PdAgZnIn (F-43m, cubic) | PET-OMat-S (machine-learned potential) | G_Hill: 15.70 GPa | E_Hill: 44.72 GPa | elastic stiffness constant C11: 103.6 GPa | elastic stiffness constant C12: 95.95 GPa | elastic stiffness constant C44: 36.01 GPa | polycrystalline Poisson's ratio ν (Hill average): 0.424
alpha-cristobalite GeO2, (101) facet, t_film = 12.3 Å | HSE06 | calculated lowest direct bandgap: 5.116 eV [experimental value: bulk GeO2 (rutile, P42/mnm): band gap 4.68 eV (10 K, optical absorption)]
Sn3PS4F3 (R3), neutral H interstitial, 33-atom cell | PBEsol | largest displacement magnitude among host-lattice atoms: 2.346 Å
Rh8Sn (I4/mmm, tetragonal), (001) facet, t_film = 3.8 Å | HSE06 (remark: doubtful: it includes the strain energy of another functional's geometry) | surface energy σ: 2.2 J/m2
Ta2CoIrGe2 (Pmc2_1, orthorhombic) | BLYP (remark: doubtful: it includes the strain energy of another functional's geometry) | ΔH_mix relative to TaCoGe (Pnma) and TaIrGe (Pnma): -5.302 meV atom⁻¹
BiBO3 (P2_1/c, monoclinic), antimony dopant on a bismuth site, 1 out of 8 | HSE06 | cell length a: 6.623 Å | b lattice parameter: 5.082 Å | c lattice constant: 8.414 Å | average bond length at the dopant site (6 nearest neighbors): 2.384 Å | ΔV_atom/V_atom: 0.279 %
Sc5Ga2N7 (C2/m, monoclinic), (100) facet, t_film = 9.8 Å | PBEsol (remark: doubtful: this method may have relaxed the cell to another structure than the given one) | calculated VBM–CBM gap: 1.1 eV
NbPtB (Cmcm, orthorhombic), neutral interstitial oxygen, cell size N_atoms = 30 | HSEsol | density of states within about 0.4 eV of the Fermi energy: 0.279 states/eV per atom
Ag2CuAlSe4 (I-4), neutral Se-on-Ag antisite (site 1 of 2), 32-atom cell | r²SCAN | mean radial displacement of the defect's first coordination shell (positive outward): 0.048 Å | largest displacement magnitude among host-lattice atoms: 0.080 Å
AgInHfS4 (Imma, orthorhombic), lead dopant on an indium site, 1 out of 4 | HSE06 | calculated maximum gap around the Fermi energy: 1.238 eV | calculated HOMO-LUMO energy gap ΔE_HL: 0.000 eV
Cs2AgCuO4 (Amm2, orthorhombic), (010) facet, t_film = 10.4 Å | HSE06 | mean nearest-neighbor separation: 2.107 Å | distance between the top and bottom atomic planes of the slab: 8.073 Å | separation of the closest pair of atoms: 1.820 Å
SrLa3Rh8 (R3m, rhombohedral), neutral strontium-on-lanthanum antisite defect (next to 1 La, 12 Rh and 3 Sr), vs. pure elements, 36 atoms/cell | PBEsol | formation enthalpy: 1.3 eV